DFT results

PET-MAD-S 1.6+D3(BJ) (machine-learned potential) run on GeSiO4 (No. 150) finished: average volume per atom = 16.3 Å³ per atom
PET-OMat-S (machine-learned potential) run on Ca2ZnO3 (No. 71) finished: average volume per atom = 12.8 Å³ per atom
rigid-ion Morse (force field) run on MgZnO2 (No. 6), ε_biax = -0.75% in the (001) plane finished: average volume per atom = 11.8 Å³ per atom
DFT-r2SCAN run on ScBa2NbO6 (No. 123) finished: average volume per atom = 14.0 Å³ per atom
PBE+D3(BJ) run on WNbS3Te (No. 187) finished: average volume per atom = 19.3 Å³ per atom
PBE+D3(BJ) run on Bi2InSbTe6 (No. 160), ε_biax = -1.2% in the (0001) plane finished: average volume per atom = 31.8 Å³ per atom
DFT-r2SCAN run on CaSnGe2 (No. 123) finished: average volume per atom = 22.3 Å³ per atom
DFT-r2SCAN run on Zn3InAlO6 (No. 160), ε_biax = +0.5% in the (0001) plane finished: average volume per atom = 11.6 Å³ per atom
rev-vdW-DF2 run on Mo2SeTe3 (P3m1), +1.6% uniaxial strain along [0001] finished: average volume per atom = 24.4 Å³ per atom
DFT-PBE run on GeBi2Te4 (I-4m2) finished: average volume per atom = 34.0 Å³ per atom; vs experiment: GeBi2Te4 (R-3m): volume = 29.61 Å³/atom (diffraction)
Stillinger-Weber (force field) run on Zn6SSe5 (No. 156) finished: average volume per atom = 22.3 Å³ per atom
SevenNet-0 (machine-learned potential) run on B2 TiPt (Pm-3m) finished: average volume per atom = 16.1 Å³ per atom; vs experiment: volume = 16.26 Å³/atom (diffraction)
r2SCAN+rVV10 run on Ca3H2I4 (No. 139), P = 6 GPa finished: average volume per atom = 30.3 Å³ per atom
rev-vdW-DF2 run on PbMgSe2 (No. 8) finished: average volume per atom = 26.9 Å³ per atom
r2SCAN+D3(BJ) run on NbWS2Se2 (No. 156) finished: average volume per atom = 19.9 Å³ per atom
PET-OMAD-S (machine-learned potential) run on InGa4AlN6 (No. 8) finished: average volume per atom = 11.9 Å³ per atom